First-principles data

* Ta$_4$Nb$_2$C$_3$ (P3m1), neutral Nb vacancy (site 2 of 2), 36-atom host supercell: DFT-HSE06 density of states within about 0.4 eV of the Fermi level 0.256 states/eV per atom
* (11$\bar{2}$0)-oriented La$_2$RhAs$_2$ surface (P6$_3$/mmc), 8.5 Å thick layer: r²SCAN+SOC density of states within about 0.2 eV of the Fermi level 0.676 states/eV per atom
* Ti$_4$GaC$_2$S (P$\bar{6}$m2), neutral Ti vacancy (site 1 of 2), 32-atom host supercell: DFT-r2SCAN mean outward shift of the defect site's first shell of neighbours 0.095 Å, largest shift of a host atom 0.095 Å
* (010)-oriented CdHgZn$_2$Te$_4$ surface (Cm), 11.1 Å thick layer: DFT-HSE06 electron affinity 3.6 eV
* MnAu$_6$Ag$_2$ (C2/m): PET-OMat-S (machine-learned potential) bulk modulus 118 GPa
* Rh$_3$Ge$_2$ (P$\bar{3}$m1), Al on the Ge site, 1/12 substitution: DFT-HSE06 substitution energy -0.5 eV
* (110)-oriented CaMgY$_2$ surface (P4/mmm), 10.6 Å thick layer: vdW-DF3-opt2 (remark: doubtful: it includes the strain energy of another functional's geometry) surface energy 0.9 J/m²
* Mg$_{15}$Si (P$\bar{6}$m2): AM05 density of states within about 0.4 eV of the Fermi level 0.404 states/eV per atom
* La$_4$IrRh$_3$Au$_2$ (Cm): DFT-r2SCAN density 10.37 g/cm³, mean distance to the nearest neighbour 2.786 Å, lattice constant a 8.007 Å, lattice constant b 7.885 Å, lattice constant c 7.626 Å, β of the conventional cell 105.3 °
* (100)-oriented Au$_6$Cu$_3$Ga$_2$ surface (P$\bar{1}$), 4.6 Å thick layer: DFT-PBEsol mean distance to the nearest neighbour 2.536 Å, distance between the film's outermost nuclei 2.887 Å, shortest distance between two atoms 2.472 Å
* PtNi2Cu4 (R3m), Fe substituting for Ni (site 1 of 2), 12.5% Fe: DFT-PBEsol (remark: doubtful) spin polarisation near the Fermi level -13.69 %, net spin moment of the cell 3.691 μB
* NbCo$_3$Al$_2$ (P4/mmm), Cd on the Al site, 1/8 substitution: DFT-r2SCAN density of states within about 0.4 eV of the Fermi level 0.607 states/eV per atom
* (10$\bar{1}$0)-oriented Ti$_2$NiAl$_3$ surface (P6$_3$/mmc), 13.2 Å thick layer: DFT-PBEsol density of states within about 0.2 eV of the Fermi level 1.079 states/eV per atom, spin polarisation near the Fermi level -3.30 %, largest spin moment on one atom 0.477 μB
* Na$_2$HOBr (P2$_1$/m): r²SCAN+D4 mean electron mass 0.38 electron masses
* α-SnS (Pnma), Mo on the Sn site, 1/16 substitution: DFT-PBEsol (remark: doubtful: the moment doesn't fit the electron count, so bands are partly filled on this k-mesh) calculated widest gap near the Fermi level 0.394 eV [observed: undoped SnS (orthorhombic (GeS-type, Pnma)): band gap 1.16 eV (single crystal, 20 K, x-polarised optical absorption)]
* V2CS (R-3m), Se substituting for S, 1 in 7: PET-OMAD-S (machine-learned potential) substitution energy 0.8 eV
* V$_3$Cr$_3$Mn$_2$ (Pmmm), Co on the Cr site (next to 2 Cr and 6 V), 1/12 substitution: DFT-r2SCAN (remark: doubtful) spin polarisation near the Fermi level -42.47 %, net spin moment of the cell 0.519 μB, largest spin moment on one atom 2.745 μB
* Ca$_2$LaAlN (P4/mmm), neutral La antisite on the Ca site, 30-atom supercell, referenced to the pure elements: DFT (LDA) (remark: doubtful: it includes the strain energy of another functional's geometry) defect formation energy -0.6 eV
* Sn₄SeSTe₂ (Pm): DFT-r2SCAN mean electron mass 0.31 electron masses
* Ba$_2$InO$_4$ (I4/mmm): DFT-PBEsol calculated band gap 0.0 eV
* Sn$_4$BiAs$_2$ (C2/m): DFT-HSE06 calculated band gap 0.0 eV
* (0001)-oriented MnPt$_2$Ni$_9$ surface (P$\bar{3}$m1), 12.4 Å thick layer: DFT-PBEsol density of states within about 0.2 eV of the Fermi level 1.388 states/eV per atom, spin polarisation near the Fermi level -56.62 %, largest spin moment on one atom 3.391 μB
* Hf$_3$ZrCN$_3$ (Pm$\bar{3}$m): DFT-r2SCAN density of states within about 0.4 eV of the Fermi level 0.273 states/eV per atom
* HCoO2 (R-3m), (10-10) surface, 5.8 Å film: TM (remark: doubtful: it includes the strain energy of another functional's geometry) surface energy 2.7 J/m²
* (10$\bar{1}$1)-oriented V$_4$W surface (R$\bar{3}$m), 10.6 Å thick layer: LDA (VWN) (remark: doubtful: it includes the strain energy of another functional's geometry) surface energy 3.2 J/m²
* Sr$_3$Zn$_3$Si$_2$Ge (R32): optPBE-vdW volume 25 Å³ per atom
* (010)-oriented RbAuSeS$_2$ surface (C2/c), 12.4 Å thick layer: MS0 ionization potential 4.7 eV
* Ba2PdAu6Si (R-3m), neutral Ba vacancy, 30-atom cell: DFT-r2SCAN density of states within about 0.4 eV of the Fermi level 0.316 states/eV per atom
* WPt$_5$Zn$_4$ (P4/mmm): OFR2 density of states within about 0.2 eV of the Fermi level 0.338 states/eV per atom
* (110)-oriented Nb$_6$CP$_2$ surface (C2/m), 6.3 Å thick layer: HSEsol calculated band gap 0.0 eV
* SrY3In2 (Pmc21): optPBE-vdW density of states within about 0.4 eV of the Fermi level 0.893 states/eV per atom
* KICl$_2$ (R$\bar{3}$m), neutral interstitial H atom, 28-atom host supercell: DFT-PBEsol (remark: doubtful) calculated widest gap near the Fermi level 0.928 eV